Cu2ZnSiSe4 [Pmn21], Au substituting for Cu, 1 in 8
functional: r2SCAN
computed widest DOS gap near the Fermi level E_F: 0.834 eV
computed HOMO-LUMO gap: 0.834 eV
lab value: undoped Cu2ZnSiSe4 (orthorhombic, wurtzite-derived, Pmn21): band gap = 2.2 eV

Cd3 Mg1 Se4 [P3m1, No. 156]
functional: LAK
computed widest DOS gap near the Fermi level E_F: 1.777 eV
computed HOMO-LUMO gap: 1.777 eV

Ba3 O6 Se1 [R-3, No. 148], barium-site cesium (6-fold site), 1 in 9
functional: PBEsol+D3(BJ)
computed widest DOS gap near the Fermi level E_F: 2.642 eV
computed HOMO-LUMO gap: 0.000 eV

MnCoO4 [C2/m], Tc substituting for Mn, 1 in 6
functional: HISS
computed widest DOS gap near the Fermi level E_F: 1.837 eV
computed HOMO-LUMO gap: 0.758 eV
total magnetic moment per cell: 18 μ_B
maximum atom-resolved spin moment: 2.821 μ_B

tetragonal copper cadmium germanium selenide
functional: r2SCAN0
remark: doubtful
computed widest DOS gap near the Fermi level E_F: 1.681 eV
lab value: band gap = 1.2 eV (α, stannite type)

In1 S2 Sc1 [R-3m, No. 166], indium-site zinc, 1 in 7
functional: HSE06
remark: doubtful: a missing or small moment may come from starting with too little spin, or none
computed widest DOS gap near the Fermi level E_F: 0.659 eV
computed HOMO-LUMO gap: 0.000 eV

Cd4 Ge1 O16 Sn5 [P-1, No. 2], neutral missing oxygen atom (site 4 of 8), 52-atom cell
functional: GW (G₀W₀@r2SCAN)
computed widest DOS gap near the Fermi level E_F: 2.260 eV
computed HOMO-LUMO gap: 2.260 eV

lead zirconate (PbZrO₃) [P2₁/c, No. 14], neutral missing oxygen atom (next to 3 Zr), 40-atom cell
functional: r2SCAN+rVV10
computed widest DOS gap near the Fermi level E_F: 1.760 eV
computed HOMO-LUMO gap: 1.449 eV

Mo2 S1 Se3, selenium-site arsenic (site 2 of 3) in a sheet, 1 in 18
functional: r2SCAN+D3(BJ)
computed widest DOS gap near the Fermi level E_F: 1.582 eV
computed HOMO-LUMO gap: 0.000 eV

hexagonal lithium peroxide, oxygen-site germanium, 1 in 16
functional: HSE06
computed widest DOS gap near the Fermi level E_F: 3.134 eV
computed HOMO-LUMO gap: 0.096 eV
total magnetic moment per cell: 2 μ_B
maximum atom-resolved spin moment: 0.279 μ_B
lab value: undoped LiO (P63/mmc): optical gap = 3.0 eV (powder, 295 K, UV/Vis diffuse reflectance)

MgCd4HgS6 [Cm], neutral Hg-on-Cd antisite (site 2 of 4), 36-atom cell
functional: PBEsol
computed widest DOS gap near the Fermi level E_F: 0.962 eV
computed HOMO-LUMO gap: 0.962 eV

Ge2 O8 Ti1 Zr1 [Cm, No. 8], neutral missing oxygen atom (site 8 of 8), 36-atom cell
functional: PBEsol
computed widest DOS gap near the Fermi level E_F: 2.622 eV
computed HOMO-LUMO gap: 0.296 eV